DFT results

Formula & Space group & Theory & Mean atomic volume [Å³/atom] & measured \\
\hline
half-Heusler ZrCoSb & - & r2SCAN & 18.6 & - \\
Rb3CaNp2O9 & P3m1 & r2SCAN+U & 16.1 & - \\
Li$_2$Mo$_3$S$_4$ & #1 & r2SCAN & 16.5 & - \\
SrAg$_2$SiF$_8$ & #10 & r2SCAN & 14.2 & - \\
Nd$_4$Cu(TeO$_3$)$_5$Cl$_3$ & #5 & r2SCAN & 17.1 & volume = 16.89 Å³/atom (293 K, diffraction) \\
Cu$_2$Fe$_3$Nb(PO$_4$)$_6$ & #1 & r2SCAN+U & 12.2 & - \\
Cs2KMn2Br7 & I4/mmm & r2SCAN+U+rVV10 & 33.2 & - \\
NpPu$_4$O$_{10}$ & #87 & r2SCAN & 13.2 & - \\
Mg$_2$Hf$_3$Zn$_2$ & #65 & r2SCAN & 20.2 & - \\
C$_{26}$H$_{26}$Br$_2$CuN$_6$O$_2$S$_2$ & #2 & r2SCAN+rVV10 & 10.1 & - \\
Na3LiNiTeO6 & C2 & r2SCAN+U & 11.0 & - \\
Eu$_2$Mg$_{17}$ & #194 & r2SCAN & 25.1 & - \\
Ni(SeO$_3$)$_2$ & #14 & r2SCAN+U & 13.0 & - \\
Cu2F5 & P-1 & r2SCAN & 11.7 & - \\
Sc$_8$NiGa$_2$ & #12 & r2SCAN & 21.0 & - \\
Ga$_{10}$Si$_2$O$_{19}$ & #36 & r2SCAN & 11.8 & - \\